[HSE] Tm₂CdS₄ thiospinel: lattice parameter a = 11.130 Å [observed: a = 11.1 Å (spinel)]
[BLYP] dhcp lanthanum (space group P6₃/mmc): net spin moment = 0.00 μB/atom
[r²SCAN] phenakite (beryllium silicate), r2SCAN-D4 optimized structure: high-frequency dielectric constant = 2.74
[PBE0] H₃PO₄ (phosphoric acid) (space group P2₁/c): ΔHf = -1.60 eV atom⁻¹ [observed: formation enthalpy = -1288 kJ/mol (298 K)]
[optB88-vdW] calciotantite (CaTa₄O₁₁): ΔHf = -3.22 eV atom⁻¹
[HSEsol] cubic perovskite TlMnCl3 (space group Pm-3m): bulk modulus B0 = 40 GPa
[SCAN] CrB-type YSi (space group Cmcm): mean atomic volume = 21.6 Å³/atom
[RPBE] C15 HfV₂ (space group Fd3̄m): mean atomic volume = 16.8 Å³/atom [observed: volume = 16.54 Å³/atom (diffraction)]
[vdW-DF3-opt2] B20 CoSi (space group P213): bulk modulus B0 = 224 GPa [observed: bulk modulus = 207 GPa]
[GGA-PBE] Ag₂WO₄ (silver(I) tungstate) (space group Pnn2) (remark: the highest of several in any direction): LO phonon frequency at Γ = 859 cm⁻¹
[vdW-DF2] chalcopyrite cadmium germanium arsenide: single-crystal elastic constant C33 = 55.6 GPa, single-crystal elastic constant C44 = 29.6 GPa, single-crystal elastic constant C66 = 27.4 GPa [observed: C33 = 83.4 GPa (chalcopyrite, single crystal, 290 K, ultrasonic wave velocity), C44 = 42.1 GPa (tetragonal, single crystal, 298 K), C66 = 42.3 GPa (single crystal)]
[BLYP] MnGa₄ (space group Im3̄m) (remark: in its own antiferromagnetic order): net spin moment = 0.00 μB/atom
[r²SCAN] NaCl-type cesium hydride: crystal cohesive energy = 1.77 eV atom⁻¹ [observed: cohesive energy = 82 kcal/mol]
[HSEsol] YVO₄ (yttrium orthovanadate) (space group I4₁/amd): static εr = 10.8 [observed: static permittivity = 11.03 (polycrystal, microwave TE01δ resonator)]
[RPBE] L12 YPt₃ (space group Pm3̄m): ΔHf = -0.97 eV atom⁻¹ [observed: formation enthalpy = -347.6 kJ/mol (direct synthesis calorimetry)]
[DFT-LDA] tetragonal BTO (space group P4mm): ΔHf = -3.51 eV atom⁻¹ [observed: formation enthalpy = -1647 kJ/mol, or -3.414 eV/atom (298 K)]